{"formula": "monoclinic Ba2TeS4", "sg": "P21/m", "case": "point defect Cl_S (site 1 of 3), site fraction 1/16", "xc": "PBE0", "calculated widest gap in the density of states around EF [eV]": 1.794, "calculated E_LUMO − E_HOMO [eV]": 0.601, "cell spin magnetic moment [μ_B]": 1, "highest spin moment of any atom [μ_B]": 0.085}
{"formula": "spinel magnesium orthogermanate", "observed": "Mg2GeO4 (spinel, Fd-3m): optical gap = 5.1 eV (film, spectroscopic ellipsometry)", "xc": "DD-r2SCANH", "calculated widest gap in the density of states around EF [eV]": 7.062, "calculated E_LUMO − E_HOMO [eV]": 7.062}
{"formula": "zinc-blende InAs", "sg": "F-43m", "case": "P substituting for In, 1 in 16", "observed": "undoped InAs (F-43m): band gap = 0.36 eV", "xc": "HSE12", "calculated widest gap in the density of states around EF [eV]": 0.644, "calculated E_LUMO − E_HOMO [eV]": 0.644}
{"formula": "orthorhombic yttrium orthotantalate (YTaO4)", "sg": "Pmn21", "observed": "YTaO4 (phase not stated): optical gap = 5.0 eV (luminescence excitation spectrum)", "xc": "DFT-HSE06", "calculated widest gap in the density of states around EF [eV]": 4.854, "calculated E_LUMO − E_HOMO [eV]": 4.854}
{"formula": "Mg2HgZnTe4", "sg": "P-4m2", "case": "In substituting for Zn, 1 in 4", "xc": "DFT-r2SCAN", "calculated widest gap in the density of states around EF [eV]": 1.113, "calculated E_LUMO − E_HOMO [eV]": 0.000}
{"formula": "rhombohedral IrY6O12", "sg": "R-3", "case": "point defect Lu_Y, site fraction 1/12", "xc": "r2SCAN50", "remark": "doubtful", "calculated widest gap in the density of states around EF [eV]": 5.681}
{"formula": "trigonal Cd3MgSe4", "sg": "P3m1", "xc": "DFT-HSE06", "calculated widest gap in the density of states around EF [eV]": 1.906, "calculated E_LUMO − E_HOMO [eV]": 1.906}
{"formula": "monoclinic TiGe3O8", "sg": "P2/m", "xc": "AM05", "calculated widest gap in the density of states around EF [eV]": 1.325, "calculated E_LUMO − E_HOMO [eV]": 1.325}
{"formula": "Pb2CdSnSe4", "sg": "R-3m", "xc": "DFT-r2SCAN", "calculated widest gap in the density of states around EF [eV]": 0.496, "calculated E_LUMO − E_HOMO [eV]": 0.496}
{"formula": "rhombohedral FrSbO3", "sg": "R-3", "case": "point defect N_O, site fraction 1/18", "xc": "DFT-HSE06", "remark": "doubtful", "calculated widest gap in the density of states around EF [eV]": 2.849}
{"formula": "tetragonal germanium(IV) selenide (GeSe2)", "sg": "I-42d", "case": "point defect Mn_Ge, site fraction 1/16", "observed": "undoped GeSe2 (amorphous): optical gap = 2.25 eV", "xc": "DFT-r2SCAN", "calculated widest gap in the density of states around EF [eV]": 0.739, "calculated E_LUMO − E_HOMO [eV]": 0.000}
{"formula": "tetragonal Cu2AuSbS4", "sg": "I-42m", "case": "point defect Mg_Au, site fraction 1/4", "xc": "DFT-HSE06", "calculated widest gap in the density of states around EF [eV]": 0.843, "calculated E_LUMO − E_HOMO [eV]": 0.000}